Simulation summary

At the optB88-vdW level, zincblende GaSb (remark: without LO-TO splitting) shows a highest optical phonon frequency at Γ of 213 cm^-1. When it is measured, the highest zone-centre phonon is 225.6 cm⁻¹ (zinc blende, Raman scattering).